Simulation summary

Se2Cl (space group No. 12) by PET-MAD-S 1.6+D3(BJ) (machine-learned potential) -> volume per atom 25.9 A^3/atom
intermetallic WNbMo6 (space group No. 38) by sX-LDA -> calculated band gap 0.00 eV
magnesium zirconium nitride (MgZr3N) (space group No. 47), -3.6% uniaxial strain along [100] by HISS (remark: without LO-TO splitting) -> highest phonon wavenumber at q = 0 (without LO–TO splitting) 642 cm^-1
intermetallic ScHfCu2 (space group No. 139) by PBEsol -> bulk modulus B 120 GPa
Ta2MoIr (space group Fm-3m) by PET-MAD-S 1.6 (machine-learned potential) -> enthalpy of formation -0.44 eV per atom
chromium indium gallium oxide (Cr2InGaO6) (space group No. 6), on the lattice of Mo2InGaO6 by PBEsol -> magnetic moment 0.58 μB per atom
gold indium telluride (AuInTe2) (space group No. 122) by WC -> calculated band gap 0.00 eV
RbSnInBr4Cl2 (space group No. 5) by PBEsol -> orientationally averaged electronic relative permittivity ε_r,∞ 3.417, directionally averaged long-wavelength refractive index 1.849
LiNbOsPb (space group F-43m), on the lattice of LiNbOsSn by HSE06 -> calculated band gap 0.99 eV
ZrPt2In (space group Fm-3m) by PBEsol -> bulk modulus B 182 GPa
intermetallic AuAl (space group No. 194) by PBEsol -> basal-plane ρλ 8.928 10⁻¹⁶ Ω m², ρλ product along [001] 10.33 10⁻¹⁶ Ω m²
scandium carbide (Sc3C) (space group No. 166) by OFR2 -> density of states N(E) averaged over approximately E_F ± 0.2 eV 1.295 states/eV per atom, average Fermi velocity 1.520 10⁵ m/s
K2Ca2BiAs (space group P4mm) by HSE06 -> calculated min. direct gap 1.677 eV
white tin (Sn), -2% biaxial strain in the (110) plane by GFN1-xTB (tight binding) -> volume per atom 21.8 A^3/atom; vs measured: unstrained Sn (I41/amd): volume = 27.05 Å³/atom (diffraction)
gold copper oxide (AuCu3O2) (space group No. 3) by r2SCAN+rVV10 -> volume per atom 13.7 A^3/atom
Ag2AlBTe4 (space group No. 82) by PBEsol (remark: doubtful) -> ε(0) 11.9
La2Ge2Se (space group No. 166), at 4 GPa by PET-OMAD-S (machine-learned potential) (remark: without LO-TO splitting) -> highest phonon wavenumber at q = 0 (without LO–TO splitting) 219 cm^-1
intermetallic MnIr2Al3 (space group No. 123) by r2SCAN (remark: doubtful) -> second-order elastic constant C44 135.6 GPa, ν (Hill average) 0.233, longitudinal acoustic velocity (polycrystalline average) 5.414 km s⁻¹, transverse elastic wave velocity in the polycrystal 3.194 km s⁻¹, θ_D^el 442.1 K
zirconium aluminum boride (ZrAlB4) (space group No. 47), 1 + 1 superlattice by PBEsol -> ρ(300 K) 9.5 μΩ-cm
ZrV (space group P4/nmm) by SOGGA -> density of states N(E) averaged over approximately E_F ± 0.2 eV 1.150 states/eV per atom, average Fermi velocity 2.950 10⁵ m/s
BaCuGe3 (space group I4mm) by TM -> volume per atom 20.4 A^3/atom
Mg3PBr3 (space group Pm-3m) by SCAN+rVV10 -> enthalpy of formation -1.40 eV per atom
In2TeSe (space group No. 160) by MACE-MPA-0+D3(BJ) (machine-learned potential) -> modulus of rigidity (Hill average) 11.76 GPa, Young's modulus E in the Hill approximation 30.43 GPa, second-order elastic constant C11 51.25 GPa, second-order elastic constant C12 18.41 GPa, second-order elastic constant C13 12.07 GPa, second-order elastic constant C33 38.21 GPa
sodium silver fluoride (NaAgF2) (space group No. 11), +2% uniaxial strain along [100] by CHGNet 0.3.0 (machine-learned potential) -> strain energy 0.555 meV/atom, uniaxial stress (tension positive) 0.662 GPa
GaAlNP (space group P3m1), at 3 GPa by LDA -> volume per atom 14.8 A^3/atom
bismuth oxide (BiO2) (space group No. 15) by PET-OMat-S (machine-learned potential) -> volume per atom 14.9 A^3/atom; vs measured: volume = 13.98 Å³/atom (diffraction)
magnesium cadmium oxide (MgCd2O3) (space group No. 71) by r2SCAN -> calculated min. direct gap 1.490 eV
rubidium potassium indium chloride (RbK2InCl4) (space group No. 10), +1.5% biaxial strain in the (001) plane, other dimensions held by r2SCAN (remark: without LO-TO splitting) -> highest phonon wavenumber at q = 0 (without LO–TO splitting) 143 cm^-1
CdHg2SeTe2 (space group I-4m2) by Stillinger-Weber (force field) -> second-order elastic constant C44 20.94 GPa, ν (Hill average) 0.329, longitudinal acoustic velocity (polycrystalline average) 3.048 km s⁻¹, transverse elastic wave velocity in the polycrystal 1.538 km s⁻¹, θ_D^el 161.9 K
SrRu2GeAs (space group No. 107), +3% biaxial strain in the (001) plane, other dimensions held by r2SCAN (remark: without LO-TO splitting) -> highest phonon wavenumber at q = 0 (without LO–TO splitting) 254 cm^-1
strontium nitride (SrN6) (space group No. 70), at 5 GPa by HSE06 -> calculated min. direct gap 5.075 eV
As4Te3 (space group No. 166) by HSEsol -> calculated band gap 0.00 eV